[HISS] CaMnCr₄Se₈ in F-43m, #216, under uniaxial strain of +1% in the [111] direction: total magnetic moment per atom = 1.21 μB/atom
[PBEsol] CaMn₂As₂ in P-3m1, #164, +2% isotropic strain within the (0001) plane (remark: not the ground state): total magnetic moment per atom = 0.94 μB/atom
[PBEsol+SOC] Co6In2CN in Fm-3m: total magnetic moment per atom = 0.45 μB/atom
[r2SCAN+SOC] YFe₂GeSi in I4mm, #107, -0.75% isotropic strain within the (001) plane (remark: doubtful: the cells may be in different spin or electronic states, so their differences needn't come from the stated change): total magnetic moment per atom = 0.72 μB/atom
[HSE06] NiPt in R-3m, #166: total magnetic moment per atom = 0.59 μB/atom; vs experimental value: NiPt (disordered, Fm-3m): saturation moment per atom 0.25 μB (disordered, vibrating sample magnetometer)
[TM] Fe₃Ni₃Zn₂C₂ in Fmmm, #69: total magnetic moment per atom = 0.44 μB/atom
[LDA] TaFeIrAl in F-43m: total magnetic moment per atom = 0.24 μB/atom
[LDA] MnGaGe in P4/nmm, #129: total magnetic moment per atom = 0.66 μB/atom; vs experimental value: saturation moment per atom 0.5533 μB (4.2 K, saturation magnetization)